Computed values

SnHf₃O₈ in I4̄2m by DFT-HSE06 -> theoretical band gap 5.6 eV
HgMg₃S₃Te in Pmm2 by PBEsol+SOC -> theoretical band gap 0.7 eV
NaCl-type magnesium selenide, +3% equibiaxial strain in (110) by MN12-L -> theoretical band gap 2.8 eV; vs observed: unstrained MgSe (zinc blende, F-43m): band gap = 4.05 eV (300 K)
tantalum pentoxide in Pmmn, ε_[001] = -1%, uniaxial by DFT-r2SCAN -> theoretical band gap 2.7 eV; vs observed: Ta2O5 (phase not stated): band gap = 4.0 eV (n-type)
Ru₅NiNb₄Ti₂ in I4/mmm by DFT-PBEsol -> theoretical band gap 0.0 eV
GaZn₂PN₄ in I4̄, +3% equibiaxial strain in (001) by PBEsol+U -> theoretical band gap 2.9 eV
MAX-phase GaMo₂C, ε_[11̄00] = +2%, uniaxial by DFT-HSE06 -> theoretical band gap 0.0 eV; vs observed: unstrained GaMo2C (MAX phase, P63/mmc): band gap = 0 eV (a metal, no gap)
CsCl-type iron monosilicide, +1% equibiaxial strain in (001) by MVS -> theoretical band gap 0.0 eV; vs observed: unstrained FeSi (cubic B20, P213): band gap = 0.07 eV (single crystal, 10 K, infrared reflectivity with Kramers-Kronig analysis)
Cs₆OTe₂ in P3̄m1 by DFT-HSE06 -> theoretical band gap 2.6 eV
Ru₂HfY in P4/mmm by DFT-HSE06 -> theoretical band gap 0.0 eV
CuBiO₂ in P6₃/mmc by TPSSh -> theoretical band gap 1.1 eV
Mg3ZnO4 in C2/m by OFR2 -> theoretical band gap 3.4 eV